Simulation summary

Fe6ZrGe6 (P6/mmm, No. 191) | GGA-PBE | largest spin moment on one atom 2.040 μB; vs observed: ordered moment 1.96 μB (for Fe, 2 K, powder neutron diffraction)
ZnMnSi2O6 (C2/c, No. 15) | r²SCAN | largest spin moment on one atom 4.580 μB
CsCrSiO4 (Pnma) | r²SCAN | largest spin moment on one atom 2.780 μB
Ni3MgO4 (R-3m, No. 166), +2.4% (11-20) biaxial strain | GGA-PBEsol | largest spin moment on one atom 1.267 μB | energy relative to the unstrained cell 10.03 meV/atom | mean in-plane stress, positive in tension 7.684 GPa
CsCl-type MnPd | r²SCAN (remark: not the ground state) | largest spin moment on one atom 4.159 μB; vs observed: MnPd (CuAuI type, P4/mmm): ordered moment 4.4 μB (for Mn, 298 K, neutron diffraction)
V8Li5O16 (P-1, No. 2) | r²SCAN | largest spin moment on one atom 1.740 μB
V3SnIn2O8 (Cc, No. 9) | PBE+U | largest spin moment on one atom 2.620 μB
Co6VPO12 (P1, No. 1) | PBE+U | largest spin moment on one atom 2.490 μB
Sn2Co3Eu (P6/mmm, No. 191) | PBE+U | largest spin moment on one atom 6.760 μB
CrCl3, 2D sheet | HSEsol | largest spin moment on one atom 2.976 μB
grattarolaite (Fe3PO7) (R3m), -1.2% biaxial strain in the (0001) plane | DFT-LDA (remark: not the ground state) | largest spin moment on one atom 4.161 μB; vs observed: Fe3PO7 (R3m): ordered moment 4.14 μB (for Fe, at 4.5 K, by neutron diffraction, on a powder)
In2NiIr5C2 (P4/mbm, No. 127) | GGA-PBE | largest spin moment on one atom 0.000 μB